PET-OMat-S (machine-learned potential) predicts that AlV<sub>2</sub>Zn<sub>5</sub> [C222] has a frequency of the lowest Γ-point optical mode (negative values denote imaginary frequencies) of 79.91 cm^-1.

HSE06+D3(BJ) predicts that S<sub>3</sub>Se<sub>3</sub>TiZr<sub>2</sub> [P3m1] has an electron effective mass m* of 0.53 mₑ.

DD-PBE0 predicts that GeHf<sub>3</sub>O<sub>8</sub> [P2/m] has a computed band gap of 4.7 eV.

SCAN+rVV10 gives GeMgS<sub>2</sub> [P6<sub>3</sub>mc] an E<sub>f</sub> of -0.8 eV/atom.

DFT-PBEsol gives Ag<sub>2</sub>MgS<sub>3</sub>SeSn [Cm] a Hill shear modulus of 14.44 GPa, an E<sub>VRH</sub> of 39.98 GPa, a Poisson's ratio from the Hill-averaged bulk and shear moduli of 0.385, a speed of sound (longitudinal, polycrystalline) of 4.087 km/s and a transverse elastic wave velocity in the polycrystal of 1.770 km/s.

SCAN+rVV10 predicts that RhTi<sub>2</sub> [I4/mmm] (under biaxial strain of +0.5% in the (100) plane) has a computed band gap of 0.0 eV. Experiment gives unstrained RhTi2 (phase not stated) a band gap of 0 eV (a metal, no gap).

DFT-PBEsol predicts that AsPd<sub>5</sub>Sn [P4/mmm] has a computed band gap of 0.0 eV.

PET-OMat-S (machine-learned potential) predicts that AuGaSe<sub>2</sub> [R-3m] has a cell volume per atom of 25 Å³/atom.

DFT-PBEsol gives Ag<sub>3</sub>Br<sub>4</sub>Cs [Pm-3m] a signed birefringence (n<sub>ε</sub> − n<sub>ω</sub>) of 0.000.

DFT-PBEsol predicts that Zr3Sc3Ru2Au4 [I4/mmm] has a density of 10.63 g cm⁻³, an average nearest-neighbor distance of 2.845 angstrom, an a of 4.613 angstrom, a lattice parameter c of 20.54 angstrom and a mean distance d<sub>avg</sub> of the 8 nearest atoms from the Au site of 2.916 angstrom.

r²SCAN+rVV10 predicts that stannite copper manganese tin selenide has a total magnetic moment per atom of 0.6 μB per atom.

DFT-HSE06 predicts that HfRuSn [F-43m] (remark: without LO-TO splitting) has a top zone-centre optical mode of 153 cm^-1.

DFT-HSE06 gives CuO<sub>2</sub>Rb [Cmcm] an a of 4.886 angstrom, a unit-cell parameter b of 11.94 angstrom, a lattice parameter c of 5.394 angstrom, a density of 3.822 g cm⁻³, an average nearest-neighbor distance of 2.062 angstrom and a mean interatomic distance between copper and its 4 nearest neighbouring atoms of 1.812 angstrom. As measured, it has a = 4.78, b = 12.02, c = 5.43 Å (diffraction, on the paper's own axes).

HISS predicts that wurtzite zinc monosulfide [P6<sub>3</sub>mc] (+6.75% shear, axes [1-100] and [0001]) has a frequency of the lowest Γ-point optical mode (negative values denote imaginary frequencies) of 75.79 cm^-1.

PET-OMAD-S (machine-learned potential) gives PtCuPSe2 [Cmc21] a frequency of the lowest Γ-point optical mode (negative values denote imaginary frequencies) of 62.83 cm^-1.

GW (G0W0@r²SCAN) predicts that CaGa<sub>2</sub>Mg<sub>2</sub>N<sub>4</sub> [Cm] has a computed band gap of 3.0 eV.